{"formula": "spinel magnesium gallate", "case": "under biaxial strain of -3% in the (001) plane, other dimensions fixed", "xc": "mBJ", "average electron effective mass [mₑ]": 0.40}
{"formula": "Sn3Ni4Si", "sg": "Pm", "case": "biaxially strained by +1.5% in the (010) plane", "xc": "PBEsol", "volume [Å³ per atom]": 15}
{"formula": "InGaZnO4", "sg": "R3m", "case": "-1.5% uniaxial strain along [1-100]", "xc": "PBE", "a-axis lattice constant [Å]": 3.328, "unit-cell parameter c [Å]": 26.26, "D_calc [g/cm³]": 6.143, "mean nearest-neighbour distance [Å]": 2.006, "smallest first-neighbour distance of zinc [Å]": 2.000, "longest Zn bond length in the first coordination shell [Å]": 2.020, "observed": "InGaZnO4 (R-3m): density = 6.1 g/cm³ (single crystal, epitaxial film, X-ray reflectivity)"}
{"formula": "AlGa4InP6", "sg": "R3", "case": "biaxially strained by +2% in the (0001) plane", "xc": "PBEsol", "lowest zone-centre optic mode frequency (negative when imaginary) [cm^-1]": 69.23}
{"formula": "Ir3O8", "sg": "Cmmm", "xc": "LDA", "volume [Å³ per atom]": 11}
{"formula": "ZrSe2 (zirconium diselenide)", "sg": "P-3m1", "xc": "LDA", "lowest zone-centre optic mode frequency (negative when imaginary) [cm^-1]": 105.6}
{"formula": "MgSn2O3", "case": "sheet, +1% uniaxial strain along a shortest lattice vector", "xc": "r2SCAN", "E_vac − E_VBM [eV]": 5.1}
{"formula": "GaIn3AsSb3", "sg": "Pmm2", "case": "uniaxial strain ε = +1.6% along [010]", "xc": "PBEsol", "volume [Å³ per atom]": 32}
{"formula": "IrPd5GeSi2", "sg": "Amm2", "xc": "PBE", "density of states within about 0.2 eV of the Fermi energy [states/eV per atom]": 0.380}
{"formula": "ZnSnO2", "sg": "P4mm", "xc": "PBE+D3(BJ)", "lowest zone-centre optic mode frequency (negative when imaginary) [cm^-1]": 144.5}
{"formula": "TiZrMg2O6", "sg": "Fm-3m", "xc": "rigid-ion Morse (force field)", "remark": "without LO-TO splitting", "highest-frequency Γ mode without LO–TO splitting [cm^-1]": 1021}
{"formula": "Al2Cr2Rb2O7", "sg": "P-3m1", "xc": "PBE+U", "a-axis lattice constant [Å]": 5.894, "unit-cell parameter c [Å]": 9.079}
{"formula": "SnCdCe2O6", "sg": "R3", "xc": "MACE-MPA-0+D3(BJ) (machine-learned potential)", "volume [Å³ per atom]": 15}
{"formula": "TiN (titanium nitride)", "case": "uniaxial strain ε = +1.5% along [001]", "xc": "MEAM (force field)", "remark": "without LO-TO splitting", "highest-frequency Γ mode without LO–TO splitting [cm^-1]": 488}
{"formula": "Hf2ZrSSe5", "sg": "P3m1", "case": "+1% axial strain along [0001] at fixed cross-section", "xc": "rVV10", "lowest zone-centre optic mode frequency (negative when imaginary) [cm^-1]": 16.92}
{"formula": "NbHf2C2N", "sg": "P3m1", "xc": "AM05", "ΔHf [eV atom⁻¹]": -1.1}
{"formula": "AlGaAsSb", "sg": "Pmm2", "xc": "PET-OMat-S (machine-learned potential)", "Hill-averaged shear modulus GH [GPa]": 32.91, "Hill Young's modulus EH [GPa]": 81.87, "Hill-averaged Poisson ratio": 0.244, "hardness (Vickers, empirical estimate) [GPa]": 4.969, "isotropic aggregate VP [km s⁻¹]": 4.625, "S-wave velocity of the polycrystalline material [km s⁻¹]": 2.692}
{"formula": "CoAgCsF4", "sg": "P2_1/c", "xc": "PBE+U", "ΔHf [eV atom⁻¹]": -2.2}
{"formula": "Ca2TiMnO6", "sg": "P4/mmm", "case": "at 12 GPa", "xc": "r2SCAN", "remark": "not the ground state", "magnetization M [μB/atom]": 0.3}
{"formula": "GaAs (gallium arsenide)", "case": "biaxially strained by -2% in the (001) plane", "xc": "MACE-MPA-0 (machine-learned potential)", "volume [Å³ per atom]": 23, "observed": "unstrained GaAs (F-43m): volume = 22.59 Å³/atom (diffraction)"}
{"formula": "GaAl2As3", "sg": "P3m1", "case": "+2.4% biaxial strain in the (0001) plane", "xc": "GW (G0W0@PBE)", "theoretical band-gap energy [eV]": 1.3}
{"formula": "Ba3SSe2", "sg": "P-6m2", "xc": "PBE", "average electron effective mass [mₑ]": 0.62}
{"formula": "MoWS4", "sg": "R3m", "case": "biaxially strained by +1.5% in the (0001) plane", "xc": "PBE+D3(BJ)", "ε⊥ (normal to the (0001) plane) [%]": -0.756}
{"formula": "V2SSe3", "sg": "P3m1", "case": "in the unit cell of W2SSe3", "xc": "HSE03", "maximum local spin moment [Bohr magnetons]": 1.138}
{"formula": "SnO (tin monoxide)", "sg": "Pmn2_1", "case": "uniaxial strain ε = -2% along [001]", "xc": "HSE06+D3(BJ)", "theoretical band-gap energy [eV]": 2.0, "observed": "unstrained SnO (P4/nmm): band gap = 0.7 eV"}
{"formula": "MgCu", "sg": "Pm-3m", "case": "shear strain of +0.75% between the [001] and [110] directions", "xc": "EAM (force field)", "E_strain [meV/atom]": 0.131, "σ_shear [GPa]": 0.326}
{"formula": "MoNb", "sg": "Pm-3m", "xc": "rSCAN", "remark": "without LO-TO splitting", "highest-frequency Γ mode without LO–TO splitting [cm^-1]": 251}
{"formula": "InAlBi2", "sg": "R-3m", "xc": "PBE", "volume [Å³ per atom]": 29}
{"formula": "NaBaZrBiO6", "sg": "F-43m", "xc": "optB88-vdW", "volume [Å³ per atom]": 15}
{"formula": "Ni2FeO3", "sg": "P-3m1", "xc": "PBEsol", "remark": "not the ground state; doubtful", "magnetization M [μB/atom]": 1.2}
{"formula": "TiWMoRuO8", "sg": "Pm", "xc": "PBE", "remark": "doubtful", "maximum local spin moment [Bohr magnetons]": 0.088}
{"formula": "GaScSi2O7", "sg": "C2", "xc": "PBE", "lowest zone-centre optic mode frequency (negative when imaginary) [cm^-1]": 144.9}